DFT results

## ordered In₀.₅Al₀.₅P (P-4m2), -1.2% [100] uniaxial strain
GGA-PBEsol results
length of lattice vector c: 5.701 Å
mass per unit volume: 3.738 g/cm^3
avg. NN distance r_NN: 2.414 Å
shortest In nearest-neighbour distance: 2.521 Å
largest In–ligand distance in the first coordination shell: 2.526 Å
average transverse strain: 0.335 %

## L12-ordered AgAu₃
GGA-PBEsol results
incompressibility: 161 GPa

## 2H-SZn, (0001) plane strained biaxially by +1.6%
Stillinger-Weber (force field) results
atomic volume: 20 Å^3/atom
lab value: unstrained SZn (P63mc): volume = 19.81 Å³/atom (diffraction)

## AgAl₃ (R-3m)
GGA-PBEsol results
elastic stiffness c13: 77.88 GPa
elastic stiffness c33: 139.1 GPa
elastic stiffness c44: 40.53 GPa
Poisson's ratio from the Hill-averaged bulk and shear moduli: 0.337
longitudinal wave velocity of the polycrystalline aggregate: 5.373 km/s
isotropic aggregate V_S: 2.666 km/s

## B₂InN₂P (P3m1)
LDA results
atomic volume: 11 Å^3/atom

## GeTa (P6₃/mmc)
MACE-MPA-0 (machine-learned potential) results
atomic volume: 22 Å^3/atom

## zincblende CdTe, (001) plane strained biaxially by +1.5%
HSE06@PBE results
calculated energy band gap: 1.3 eV
lab value: unstrained CdTe (zincblende, F-43m): band gap = 1.4 eV

## hexagonal B₂V, -0.75% [11-20] uniaxial strain
r²SCAN results
calculated energy band gap: 0.0 eV
lab value: unstrained B2V (P6/mmm): band gap = 0 eV (a metal, no gap)